Calculated properties

At the PBE0 level, NaCl-type ytterbium(III) phosphide shows an a of 5.628 angstrom. Measurements on it find a = 5.551 Å (diffraction).
According to PBE+D3, zirconium orthogermanate (ZrGeO4) in I41/a has a formation enthalpy of -2.60 eV per atom.
According to HSE06, corrected for spin-orbit coupling, cesium mercury sulfide (Cs2Hg3S4) in Ibam has a calculated minimum direct band gap of 2.81 eV. In experiments on it, the band gap is 2.8 eV.
According to r2SCAN0, Nb2CAs MAX phase (remark: the same as without the splitting, since it is a metal in r²SCAN0) has a highest vibrational frequency at Γ including longitudinal-transverse optical splitting of 624 1/cm.
At the rev-vdW-DF2 level, GdAlO3 perovskite in Pnma shows a μ_spin(Gd) of 6.80 Bohr magnetons. Experimentally, it has an ordered moment of 6.1 μB (for Gd, below 0.83 of the Néel temperature, neutron diffraction).
According to revPBE, strontium dioxide (SrO2) in I4/mmm has an a of 3.586 angstrom and a c-axis lattice parameter of 7.044 angstrom. In the lab, it shows a = 3.567, c = 6.616 Å (tetragonal CaC2 type).
At the r2SCAN0 level, barium zinc fluoride (BaZnF4) in Cmc21 shows a second-order elastic constant C33 of 89.7 GPa, a second-order elastic constant C44 of 22.0 GPa and a second-order elastic constant C66 of 30.9 GPa.
According to revPBE+D3, Cu6Sn5 in C2/c has a formation enthalpy of 0.03 eV per atom. In the lab, it shows a formation enthalpy of -77.4 kJ/mol (η', 298 K).
At the OFR2 level, Na2CdGe2Se6 in Cc shows an atomic volume of 26.9 Å³ per atom. In experiments on it, the volume is 27.11 Å³/atom (296 K, diffraction).
According to BEEF-vdW, hcp Mg in P63/mmc (remark: without LO-TO splitting) has a highest phonon wavenumber at q = 0 (without LO–TO splitting) of 234 1/cm. Experimentally, Mg (P63/mmc) has a highest zone-centre phonon of 7.23 THz (hcp, 290 K, Γ3+ mode, from force-constant fit to measured phonon data).
At the rev-vdW-DF2 level, kalininite (zinc thiochromite) shows an aggregate shear modulus of 39.5 GPa, an orientation-averaged Young's modulus of 103 GPa, an effective isotropic Poisson ratio of 0.310, a second-order elastic constant C11 of 134 GPa, a second-order elastic constant C12 of 69.4 GPa and a second-order elastic constant C13 of 69.4 GPa.
According to PET-MAD (a learned potential that was trained on r2SCAN), at its own relaxed structure and not DFT's, 1T-titanium disulphide has a formation enthalpy of -1.50 eV per atom. Experimentally, it has a formation enthalpy of -97.3 kcal/mol (α, 298 K).
At the G0W0 and the Bethe-Salpeter equation, for the lowest exciton, which may be dark or indirect level, alpha-indium monochloride in P213 (at the r2SCAN+rVV10 geometry) shows a calculated E_g^opt of 3.04 eV.
According to DFT (r2SCAN), osmium digermanide (OsGe2) in C2/m has an atomic volume of 15.7 Å³ per atom.
According to BEEF-vdW, helvine (Be3Mn4Si3O12S) has a formation enthalpy of -2.33 eV per atom.
According to DFT (r2SCAN), KAl3(SO4)2(OH)6 in R-3m has an a of 6.993 angstrom and a c-axis lattice parameter of 17.244 angstrom. Experimentally, it has a = 6.96, c = 17.35 Å (alunite).